Crystal  Space group  Case  Theory  Remark  Result  measured
LuTi2Al4  I4/mmm  -  PBEsol+DMFT  -  largest lasting moment of a d shell in the paramagnet 0.328 μB; largest instantaneous moment of a d shell 1.680 μB; mass enhancement of the quasiparticles 1.210  -
Li2Ba2BiAs  P-6m2  -  DFT (PBEsol)  -  bulk modulus 34 GPa  -
TaNbPt2S6Se2  Cm  -1.5% equibiaxial strain in (001)  rMS-RPBEl  -  density of states within about 0.4 eV of the Fermi level 0.380 states/eV per atom  -
barium disilicide  P6/mmm  +1% [11-20] uniaxial strain  MACE-MPA-0 (machine-learned potential)  -  volume 25.7 Å³/atom  unstrained BaSi2 (P6/mmm): volume 26.87 Å³/atom (diffraction)
BaAg2TiF8  P2/m  -0.75% equibiaxial strain in (100)  hybrid DFT (HSE06)  -  calculated smallest direct gap 3.739 eV  -
IrSbP  P21/c  -  DFT (r2SCAN)  -  lattice constant a 6.246 Å; lattice constant b 6.191 Å; lattice constant c 6.264 Å; density 10.23 g/cm³; mean distance to the nearest neighbour 2.421 Å; β of the conventional cell 112.4 °  -
Cu2ZnSnSe4  I-42m  +2% biaxial strain in the (110) plane, other dimensions held  DFT (PBEsol)  -  energy relative to the unstrained cell 8.207 meV/atom; mean in-plane stress, positive in tension 2.779 GPa  -
BaRa3Pd2O6  C2  -  hybrid DFT (HSE06)  doubtful: the cell and its end members may not have kept one structure  energy of mixing from Ra2PdO3 and Ba2PdO3 in the Immm structure 2.834 meV/atom  -
gold(III) phosphate  I-4  -  r²SCANh  -  calculated smallest direct gap 3.202 eV  -
iron diantimonide  I4/mcm  -  hybrid DFT (HSE06)  -  density of states within about 0.2 eV of the Fermi level 0.336 states/eV per atom; spin polarisation near the Fermi level 24.22 %; largest spin moment on one atom 3.202 μB  -
Pb5Sb2OTe  P4/mmm  -  hybrid DFT (HSE06)  -  calculated band gap 0.00 eV  -
NbPd  P4/mmm  -  hybrid DFT (HSE06)  -  density of states within about 0.4 eV of the Fermi level 0.579 states/eV per atom  -
CaSn2O5  Cmcm  -  SevenNet-l3i5 (machine-learned potential)  -  formation energy -1.97 eV/atom  -
orthorhombic osmium diboride  Pmmn  -  revTPSS  -  calculated band gap 0.00 eV  band gap 0 eV (a metal, no gap)
V5Pd  Cmmm  -  MEAM (force field)  doubtful: it relaxed to a cell whose proportions differ from the given one's by over 8%  bulk modulus 176 GPa  -
CsLaHgBr6  P312  at 1 GPa  DFT (r2SCAN)  without LO-TO splitting  highest zone-center phonon 171 cm-1  -